compound, symmetry, case, theory, remark, result, experimental value
InPbSe2, "P4/mmm, No. 123", same cell size and shape as InPbS2, GGA-PBEsol, -, density of states within about 0.2 eV of the Fermi energy 0.303 states/eV per atom; average band velocity magnitude at EF 6.215 10⁵ m/s, -
Ti3Cu3Ga2B, Amm2, -, PET-OMat-S (machine-learned potential), -, bulk modulus B0 119 GPa, -
K4SbTaO6, "P3, No. 143", -3% uniaxial strain parallel to [0001], GGA-PBE, -, atomic volume 17 Å3/atom, -
Mg3CdCu2Te6, "Pm, No. 6", -, SevenNet-l3i5 (machine-learned potential), -, "Voigt–Reuss–Hill shear modulus 11.24 GPa; modulus of elasticity (Hill average) 30.12 GPa; Voigt-Reuss-Hill Poisson ratio ν_VRH 0.340; aggregate compressional wave velocity VP 3.154 km s⁻¹; speed of sound (shear waves, polycrystal) 1.552 km s⁻¹; θD^el 163.5 K", -
HfSiC2, P3m1, -, GGA-PBEsol, without LO-TO splitting, highest phonon wavenumber at q = 0 (without LO–TO splitting) 855 cm⁻¹, -
rock-salt tin telluride, "Fm-3m, No. 225", -, B3PW91, -, calculated band gap 0.3 eV, band gap 0.3 eV (NaCl type)
ilmenite cadmium metastannate, "R-3, No. 148", -, GGA-PBE, -, mass per unit volume 6.810 g cm⁻³; average nearest-neighbor distance 2.119 Å; a 5.556 Å; unit-cell parameter c 15.28 Å; minimum nearest-neighbour distance for Sn 2.083 Å, "a = 5.453, c = 14.96 Å (ilmenite, 298 K); CdSnO3 (perovskite type, Pnma): density 7.615 g/cm³ (X-ray cell volume)"
MgLi3, "P6_3/mmc, No. 194", -, r²SCAN+SOC, doubtful, D(EF) 0.369 states/eV per atom, -
MnP-type chromium phosphide, -, -, GGA-PBEsol, -, atomic volume 12 Å3/atom, volume 12.47 Å³/atom (diffraction)
Sn2Ge2SSe3, "Pm, No. 6", -, r²SCAN+rVV10, -, electron effective mass m* 0.32 m_0, -
Cs4ZrGeCl12, "R-3m, No. 166", -, PET-OMat-S (machine-learned potential), -, atomic volume 34 Å3/atom, -
ordered InSb0.25As0.75, "P3m1, No. 156", -, GGA-PBEsol, -, atomic volume 30 Å3/atom, -
K2PbCuCl6, Fm-3m, -, r²SCAN, doubtful, density of states within about 0.2 eV of the Fermi energy 0.184 states/eV per atom, -
Ca4MnV3O13, "R3m, No. 160", -, PBE+U, -, maximum site-projected spin moment 3.590 μ_B, -
YAl4N5, "R-3m, No. 166", -, PET-MAD-S 1.6 (machine-learned potential), without LO-TO splitting, highest phonon wavenumber at q = 0 (without LO–TO splitting) 804 cm⁻¹, -
MgSn2O3, "P4mm, No. 99", -, HSE06@PBE, -, calculated Eg (direct) 2.280 eV, -
SnWO5, "Cc, No. 9", "under uniaxial strain of -3% in the [010] direction, other dimensions fixed", r²SCAN, -, uniaxial tensile stress (negative in compression) -5.987 GPa, -
portlandite (CaH2O2), -, biaxially strained by +4.5% in the (0001) plane, HSE, -, calculated Eg (direct) 5.550 eV, -
MgFeGe, "P-62m, No. 189", -, GGA-PBE, -, calculated band gap 0.0 eV, -
Ba3Au2, "R-3, No. 148", biaxially strained by -2% in the (0001) plane, PBE+D3, -, calculated band gap 0.0 eV, -
CoMo, "R-3m, No. 166", -, GGA-PBEsol, not the ground state, density of states within about 0.2 eV of the Fermi energy 1.193 states/eV per atom; average band velocity magnitude at EF 4.292 10⁵ m/s; maximum site-projected spin moment 0.397 μ_B, -
Lu2Sc2Si3, P-6m2, at 6 GPa, PW91, -, density of states within about 0.2 eV of the Fermi energy 0.656 states/eV per atom, -
Al2ScN3, "P3m1, No. 156", +3% uniaxial strain parallel to [1-100], HSE03, -, calculated Eg (direct) 4.145 eV, -
NaAuBr2, R-3m, at 1 GPa, GLLB-SC, -, calculated band gap 2.2 eV, -